First-principles data

formula & space group & system & experiment & theory & remark & mean atomic volume [Å³ per atom] \\
\hline
orthorhombic tridymite (SiO2) & C2221, #20 & - & volume 15.08 Å³/atom (diffraction) & PBEsol & - & 15.3 \\
Ba4SeS2Te & Pmmm, #47 & - & - & optB88-vdW & - & 37.2 \\
Rh6TaW & P-6m2, #187 & - & - & r2SCAN & - & 14.2 \\
Fe4AsP & Imma & - & - & PBEsol & not the ground state; doubtful: it relaxed to a cell whose proportions differ from the given one's by over 8% & 11.5 \\
ZrCu4Te4 & I-42m, #121 & - & - & PBEsol & - & 23.9 \\
cubic GeTe & - & - & volume 27.16 Å³/atom (diffraction) & PBEsol & - & 25.8 \\
Tl5Br3I2 & C2/m, #12 & - & - & r2SCAN & - & 40.1 \\
TaGeP & P4/nmm & - & - & r2SCAN+SOC & - & 15.9 \\
Zn2Pd4TiTa & Cmmm, #65 & - & - & HSE06 & - & 15.0 \\
Pt2Rb3KH4 & P-4m2, #115 & -1.6% uniaxial strain parallel to [100] & - & AM05 & - & 26.3 \\
AlZn7 & Fm-3m, #225 & - & - & r2SCAN & - & 14.6 \\
Ni2Ga2Sn & P-3m1 & -4.5% biaxial strain in the (0001) plane & - & PBEsol & - & 14.4 \\
HfOsP & P-62m & - & - & r2SCAN & - & 15.0 \\
AlAgSSe & I212121, #24 & - & - & PBEsol & - & 22.3 \\
CO2 & R-3c & - & CO2 (Pa-3): volume 14.82 Å³/atom (150 K, diffraction) & LDA & - & 12.4 \\
Pb4SrSe5 & Immm, #71 & - & - & PBEsol & - & 28.8 \\